DFT results

lanthanum lutetium oxide in P-3m1, pressure: 3 GPa | MACE-MPA-0+D3(BJ) (machine-learned potential) | volume 13.9 Å3/atom
gadolinium aluminum germanide (Gd2Al3Ge4) in Cmce | PBE+U | volume 19.9 Å3/atom
2H-SiC in P63mc, -1.5% uniaxial strain along [0001] | r²SCAN | volume 10.2 Å3/atom; vs experimental value: unstrained SiC (P63mc): volume = 10.34 Å³/atom (diffraction)
hafnium titanium carbide (HfTiC2) in R-3m, -0.75% isotropic strain within the (0001) plane | r²SCAN | volume 11.2 Å3/atom